Benchmark for NaNbN2 (R-3m)

Lattice constant c. Measurements give 16.942 Å (single crystal, single-crystal diffraction). Calculations give 16.89 Å with PBEsol and 16.85 Å with r2SCAN.

Lattice constant a. Experiment gives 3.144 Å (single crystal, single-crystal diffraction). Calculations give 3.125 Å with r2SCAN and 3.108 Å with PBEsol.